Computed values

- NaSrP (P-62m): r²SCAN calculated least direct gap 1.78 eV
- trigonal AgTi3S6 (P-31c, no. 163): r²SCAN net moment 0.00 μB/atom
- triclinic CoMn2TaO6 (P1, no. 1): r²SCAN volume 10.9 Å³/atom
- hexagonal Ba6Zn5Ga5Si2 (P-6m2, no. 187): r²SCAN volume 28.1 Å³/atom
- hexagonal TlMo3Se3 (P6_3/m, no. 176): derived from a Pourbaix diagram (r²SCAN, with tabulated energies of ions and oxides) largest driving force per Mo atom to decompose in water at pH 0 from −0.2 to 0.2 V 0.83 eV
- orthorhombic YScPt2 (Pbcm, no. 57): r²SCAN volume 20.3 Å³/atom
- cubic ScCo2In (Fm-3m, no. 225): r²SCAN energy of formation -0.22 eV/atom
- monoclinic ordered PdSe0.5S1.5 (Cc, no. 9): r²SCAN+rVV10 energy of formation -0.31 eV/atom
- MgCr2O4 (Fd-3m): r²SCAN+U bulk modulus 187 GPa; vs experiment: bulk modulus = 189 GPa (spinel)
- trigonal Li3TbBi2 (P-3m1, no. 164): r²SCAN (remark: 4f levels left out) calculated band gap 0.00 eV
- rhombohedral Rh6Al5Si2 (R-3m, no. 166): r²SCAN net moment 0.00 μB/atom
- tetragonal BaRh2Ga2 (I4/mmm, no. 139): r²SCAN energy of formation -0.71 eV/atom
- Cs2CoI4 (Pnma): r²SCAN+rVV10 density 4.44 g/cm³, energy above competing phases -12 meV/atom, cohesive energy 2.94 eV/atom
- orthorhombic sodium perrhenate (Cmcm, no. 63): r²SCAN+rVV10 net moment 0.00 μB/atom
- Co2ZnGe (Fm-3m): PBE largest atomic moment 0.45 μB, magnetisation 0.00 T, size of the spin polarisation at Fermi level 0.0 %, lead of parallel spins over the best other order -10 meV per magnetic atom
- orthorhombic Li2ZnBO2(BO3) (Cmc2_1, no. 36), gap: HSE06, wavelength: 589, thickness: 500: r²SCAN with independent particles and HSE06's gap electronic permittivity by independent particles 2.72